* Bi2I4O13 (P212121): rVV10 volume 16.1 Å³/atom; vs observed: volume 15.62 Å³/atom (163 K, diffraction)
* rock-salt YS (Fm-3m): HSEsol Debye temperature 389 K; vs observed: Debye temperature 370 K (from elastic constants, calculated from measured sound velocities, sound velocity)
* γ-InSe (R3m): HSE06 calculated VBM–CBM gap 1.53 eV; vs observed: band gap 1.32 eV (rhombohedral, indirect)
* magnetite (iron(II,III) oxide): r²SCAN+rVV10 spin moment at the Fe site 3.61 μ_B; vs observed: ordered moment 3.82 μB (single crystal, for Fe, 298 K, A (tetrahedral) site, 1.2% Ti, room temperature uncertain)
* portlandite (calcium hydroxide): LDA highest Γ-point phonon frequency including LO-TO splitting 3651 1/cm
* hexagonal lanthanum bromide: optB88-vdW volume 31.1 Å³/atom; vs observed: volume 30.98 Å³/atom (diffraction)
* LiGdF4 (I41/a): B3LYP volume 12.8 Å³/atom
* ErBiW2O9 (Pnma, orthorhombic): HSE06+D3 volume 13.2 Å³/atom; vs observed: volume 13.79 Å³/atom (293 K, diffraction)
* CsCl-type TiFe: vdW-DF2 volume 13.5 Å³/atom; vs observed: volume 13.18 Å³/atom (diffraction)
* Ba2V2Te2O11 (P2_1/m, monoclinic), with r2SCAN cell and atomic positions: r²SCAN with independent particles and HSE06's gap, where absorption reaches 1 per μm calculated Eg^opt 4.79 eV
* potassium hexaboride (Pm-3m, cubic): r²SCAN+D4 heat of formation -0.07 eV atom⁻¹
* β-Ga2O3 (C2/m): vdW-DF2 C33 284 GPa, C44 33.6 GPa, C66 84.4 GPa
* Pt (Fm-3m): revPBE spin moment at the Pt site 0.00 μ_B
* Pb3BiV3O12 (Cc, monoclinic): r2SCAN heat of formation -2.11 eV atom⁻¹
* Y3Ga5O12 garnet: revPBE total (electronic + ionic) dielectric constant 15.2; vs observed: static permittivity 11.56 (ceramic, microwave frequency)
* molybdenum oxydichloride (C2/m, monoclinic): r²SCAN+rVV10 (remark: in its own antiferromagnetic order) magnetic moment per atom 0.00 μB/atom
* rock-salt lanthanum monosulfide: SCAN (remark: the same as its TO mode, since it is a metal in this method) longitudinal-optical (LO) phonon frequency at the Brillouin zone center 257 1/cm
* tetragonal CsAuBr3 perovskite (I4/mmm, tetragonal): r²SCAN0 calculated minimum vertical gap between the valence and conduction bands 2.17 eV; vs observed: optical gap 1.6 eV (distorted perovskite, optical reflectivity)
* magnesium tetraboride (Pnma, orthorhombic): r²SCAN+rVV10 cohesive energy (Ec) 5.58 eV atom⁻¹
* lanthanum nickel carbide (Amm2, orthorhombic): MS2 cell length a 3.976 angstrom, b-axis lattice constant 4.493 angstrom, c lattice constant 6.133 angstrom; vs observed: a = 3.957, b = 4.561, c = 6.199 Å (orthorhombic CeNiC2 type, 300 K, neutron powder diffraction, on the paper's own axes)
* CsCl-type IrAl: RPBE cell length a 3.031 angstrom; vs observed: a = 2.983 Å (CsCl type)
* β-K2SO4-type thallium selenate: r²SCAN+D3 (remark: D3 may have made this false) volume 18.6 Å³/atom; vs observed: volume 18.84 Å³/atom (291 K, diffraction)
* BiO(IO3) (Pca21): PBEsol heat of formation -0.83 eV atom⁻¹
* black orthorhombic cesium lead iodide: r2SCAN volume 48.9 Å³/atom; vs observed: volume 44.51 Å³/atom (295 K, diffraction)